Calculated properties

Formula, Symmetry, Case, Functional, Remark, Result, measured
CGaTi3, C2/m, "(110) slab, 5.9 Å thin film", PET-MAD-S 1.6 (machine-learned potential), -, surface energy 2.63 J/m2, -
RuGa2Al6, P31m, "neutral Ru-on-Al antisite (13-fold site), 27-atom cell, from the pure elements", GGA-PBEsol, -, defect formation energy 0.01 eV, -
F6GeTe2Zn3, C2, -, LDA, -, calculated widest gap near the Fermi level 1.789 eV; calculated gap between filled and empty levels 1.789 eV, -
Fe4NiPd3, C2/m, -, r2SCAN+rVV10, -, calculated band gap 0.00 eV, -
Pb5SSe2Te2, Immm, "(100) slab, 8.8 Å thin film", WC, -, electron affinity 3.67 eV, -
Ba2O6RuSc, Fm-3m, -, HSE06, not the ground state, calculated widest gap near the Fermi level 1.889 eV; calculated gap between filled and empty levels 1.889 eV; largest spin moment on one atom 2.112 μB, "ordered moment = 2.04 μB (for Ru, 3 K, neutron powder diffraction)"
Ag3InLa3, P-1, "(010) slab, 11.2 Å thin film", HSE06, -, calculated band gap 0.00 eV, -
Cd2Mg2S3Se, Cm, "(010) slab, 4.1 Å thin film", HSE06, -, ionization energy 6.90 eV, -
β-TeI, C2/m, "neutral Te vacancy (5-fold site), 24-atom cell, I-rich", r2SCAN+D4+SOC, doubtful: it includes the strain energy of another functional's geometry, defect formation energy 0.61 eV, -
Mo6Ta2Ti, P-31m, "(11-20) slab, 7.7 Å thin film", HSE12s, -, calculated band gap 0.00 eV, -
In2TeS, Pmn21, -, PET-MAD-S 1.6 (machine-learned potential), doubtful: it relaxed to a cell whose proportions differ from the given one's by over 8%, shear modulus (Hill average) 16.22 GPa; Young's modulus (Hill average) 40.00 GPa; Poisson's ratio (Hill average) 0.233; longitudinal speed of sound in a polycrystal 2.910 km/s; transverse speed of sound in a polycrystal 1.717 km/s; elastic Debye temperature 183.6 K, -
Pb3Se2Sn2Te3, R3m, -, PET-OMat-S (machine-learned potential), -, elastic constant C44 14.08 GPa; Poisson's ratio (Hill average) 0.321, -
AuCu6Sn5, P-6m2, "neutral Sn vacancy (site 3 of 3), 36-atom cell", AM05, -, density of states within about 0.4 eV of the Fermi level 0.365 states/eV per atom, -
Br6Ge2Pb, C2/m, "two-dimensional (2D) nanosheet, layer count 1", rVV10, -, cleavage energy 0.24 J/m2, -
AgPt6W, P4/mmm, "neutral point defect V_{Pt} (next to 8 Pt and 4 W), 32 atoms per supercell", MS-B86bl, -, density of states within about 0.4 eV of the Fermi level 0.673 states/eV per atom, -
Ga3NiSr, I4mm, -, GGA-PBEsol, -, density of states within about 0.2 eV of the Fermi level 0.505 states/eV per atom, -
GaSc2Zn, P4/mmm, -, r2SCAN+SOC, -, density of states within about 0.4 eV of the Fermi level 0.583 states/eV per atom, -
palmierite-type O8Sr3V2, -, "point defect P_{V}, substituted fraction x = 1/8", HSE06, -, calculated widest gap near the Fermi level 5.377 eV; calculated gap between filled and empty levels 5.377 eV, "undoped O8Sr3V2 (R-3m): band gap = 3.45 eV (powder, 295 K, UV-visible diffuse reflectance)"
Nb2ReSe8Sn, Cm, -, LDA, -, density of states within about 0.4 eV of the Fermi level 0.418 states/eV per atom, -
NbO5V, P21/m, "(010) slab, 7.4 Å thin film", PBEsol+U, doubtful: it includes the strain energy of another functional's geometry, surface energy 0.69 J/m2, -
Pt3Se4Te2, -, "neutral Te vacancy (site 2 of 2) in a sheet, 27-atom cell, from the pure elements", vdW-DF2, doubtful: it includes the strain energy of another functional's geometry, defect formation energy 0.81 eV, -
AlNb3V8, P3m1, -, GGA-PBEsol, -, density of states within about 0.4 eV of the Fermi level 1.124 states/eV per atom, -
Ag7Cu3, P4/mmm, "(110) slab, 6.0 Å thin film", HSE06, -, work function 4.24 eV, -
Sr3RuO5, Immm, -, HSE06, -, calculated band gap 0.00 eV, -
wolframite-type O4ScTa, -, "point defect Hf_{Ta}, doped with 12.5% hafnium", DSH, -, calculated widest gap near the Fermi level 5.293 eV; calculated gap between filled and empty levels 1.082 eV; net spin moment of the cell 1 μB; largest spin moment on one atom 0.436 μB, -
MoV8, I4/mmm, -, SevenNet-0 (machine-learned potential), -, volume 13.7 Å³/atom, -
MoNb2Ni, P4/mmm, "point defect Ta_{Nb}, substituted fraction x = 1/16", SCAN+rVV10, -, density of states within about 0.4 eV of the Fermi level 0.798 states/eV per atom, -
B2CoPt, C2/m, -, GGA-PBEsol, -, transverse speed of sound in a polycrystal 2.301 km/s; elastic Debye temperature 370.8 K, -
AgAl2MgSr, Imm2, -, BEEF-vdW, -, calculated band gap 0.00 eV, -
HNaS, R3m, "point defect Te_{S}, substituted fraction x = 1/12", HSE06, -, calculated widest gap near the Fermi level 3.955 eV; calculated gap between filled and empty levels 3.955 eV, -
FeNb3Ta2, Cm, -, PBEsol+DMFT, -, largest lasting moment of a d shell in the paramagnet 0.383 μB; largest instantaneous moment of a d shell 1.861 μB; mass enhancement of the quasiparticles 1.213, -
CSi4Sn, Imm2, "(100) slab, 3.6 Å thin film", LDA, -, electron affinity 4.04 eV, -